HSE06 hybrid DFT predicts that CdMg2O3 (space group #164) has an energy of formation of -2.16 eV/atom.
r2SCAN meta-GGA predicts that LiNbO3-type ZnTiO3 (space group R3c) has an energy of formation of -2.64 eV/atom. As measured, ZnTiO3 (R-3) has a formation enthalpy of -309.1 kcal/mol (298 K).
r2SCAN meta-GGA gives Sr3SmRhO6 (space group R-3c) an energy of formation of -2.77 eV/atom.
HSE06+D3 predicts that Ag2HgGeTe3Se (space group Cm) has an energy of formation of -0.12 eV/atom.
r2SCAN meta-GGA gives Ag2KS4Sb (space group #121) an energy of formation of -0.49 eV/atom.
B3LYP predicts that Ca7O32SnZn24 (space group #1) (nonmagnetic calculation) has an energy of formation of -1.91 eV/atom.
r2SCAN+rVV10 gives Bi2InSe4 (space group #166) an energy of formation of -0.44 eV/atom.
r2SCAN meta-GGA gives La2Mg3Ag9 (space group C222) an energy of formation of -0.26 eV/atom.
r2SCAN+rVV10 predicts that GePrSn (space group #63) has an energy of formation of -0.75 eV/atom.
r2SCAN meta-GGA gives GdIO4Sb2 (space group #123) an energy of formation of -2.01 eV/atom.
r2SCAN+rVV10 predicts that ZnN2H4Te (space group P21) has an energy of formation of -0.25 eV/atom.
r2SCANh predicts that O48Pt8SeSr8Te7 (space group #149) has an energy of formation of -1.53 eV/atom.
HSE06 hybrid DFT gives Ca4O5Sr (space group #87) an energy of formation of -2.93 eV/atom.
r2SCAN meta-GGA gives Mg2GeO4 (space group I4/mmm) an energy of formation of -2.14 eV/atom.
r2SCAN+rVV10 gives BF5Mg (space group #15) an energy of formation of -3.42 eV/atom.
r2SCAN+rVV10 gives In2O3 (space group Pnma) an energy of formation of -1.71 eV/atom. When In2O3 (Ia-3) is measured, the formation enthalpy is -925.8 kJ/mol (298 K, Kubaschewski thermochemical tables).